Simulation summary

## CoNi4Rh2Ir in P2/m
DFT-r2SCAN results
V/N: 12 Å³/atom

## LuRu2Si2 in I4/mmm
DFT-r2SCAN results
V/N: 16 Å³/atom
observed: volume = 16.06 Å³/atom (diffraction)

## AgSc(SeO4)2 in R-3
DFT-r2SCAN results
V/N: 13 Å³/atom

## Hf2Zr4In3N3 in C2/c
DFT-r2SCAN results
V/N: 17 Å³/atom

## YMgNi17 in R3m
DFT-r2SCAN results
V/N: 12 Å³/atom

## MnNi2Pt in I-4m2
DFT-r2SCAN results
V/N: 13 Å³/atom

## Ca2MgIr2Al in Ibam
DFT-r2SCAN results
V/N: 21 Å³/atom

## La8RuRh2Pt in P2/m
DFT-r2SCAN results
V/N: 33 Å³/atom